LaPd2As2 (I4/mmm), +1% (001) biaxial strain
functional: DFT (PBE)
atomic volume: 20.3 A^3/atom

Cs2Cu2Br3Cl3 (Fmm2)
functional: DFT (PBEsol)
remark: doubtful: the gap is so narrow that the bands may be crossed or inverted
calculated E_gap: 0.11 eV

Co2Ge (Pnma)
functional: DFT (PBE)
magnetization M: 0.30 μB/atom

HfZr (P-6m2), -3% (0001) biaxial strain
functional: DFT (PBEsol)
remark: doubtful
E_strain: 22.52 meV per atom

RuPt (P-6m2), -1.5% (11-20) biaxial strain
functional: DFT-LDA
calculated E_gap: 0.00 eV

MgSnS2 (P4/mmm)
functional: DFT (PBEsol)
density of states within about 0.2 eV of the Fermi energy: 0.059 states/eV per atom

SiO2 (P6322)
functional: DFT (PBE)
remark: doubtful
orientationally averaged effective hole mass (harmonic average): 1.723 m₀

CsRbF2 (P4/mmm)
functional: HSE06@PBE
calculated lowest direct bandgap: 7.345 eV

rock-salt TiN (Fm-3m), +0.75% biaxial strain in the (110) plane
functional: DFT (PBE)
crystal density: 5.300 g cm⁻³
mean NN distance: 2.128 Å
shortest bond length from N to its first coordination sphere: 2.128 Å
distance from nitrogen to the furthest atom in its first coordination sphere: 2.141 Å
strain along the (110) plane normal: -0.435 %
lab value: unstrained TiN (face-centred cubic, Fm-3m): density 5.43 g/cm³

ZnGeO3 (C2/c)
functional: DFT (PBEsol)
calculated E_gap: 2.09 eV

TaVO5 (Pmc21)
functional: DFT (PBEsol)
atomic volume: 15.5 A^3/atom
lab value: TaVO5 (Pnma): volume 16.19 Å³/atom (diffraction)

TaWS2Se2 (P3m1), pressurized to 6 GPa
functional: PBE+D3(BJ)
dilatation ΔV/V: -8.029 %

SrSnO2 (P4mm)
functional: DFT-LDA
calculated lowest direct bandgap: 1.319 eV

fcc Ir (Fm-3m)
functional: MACE-MPA-0 (machine-learned potential)
bulk modulus: 447 GPa
lab value: bulk modulus 383 GPa (fcc, powder, 300 K, diamond-anvil cell x-ray diffraction)

ReAg2Cl6 (R-3), -2.4% (0001) biaxial strain
functional: HSE06@PBE
magnetization M: 0.33 μB/atom

CdCoO3 (Pm-3m)
functional: DFT (PBEsol)
density of states within about 0.2 eV of the Fermi energy: 0.764 states/eV per atom
spin polarization P close to the Fermi level: -78.94 %
largest local magnetic moment (spin contribution): 1.745 Bohr magnetons